| Formula | Symmetry | observed | Theory | V/N [Å3/atom] |
|---|---|---|---|---|
| LiHgPb<sub>2</sub> | P4/mmm, no. 123 | - | r2SCAN | 24.9 |
| θ-CuGa<sub>2</sub> | - | volume = 15.59 Å³/atom (diffraction) | r2SCAN | 15.2 |
| Co<sub>2</sub>PdPtGe<sub>2</sub> | P4mm, no. 99 | - | r2SCAN | 13.7 |
| CmCo<sub>3</sub>B<sub>2</sub> | P6/mmm, no. 191 | - | r2SCAN | 10.9 |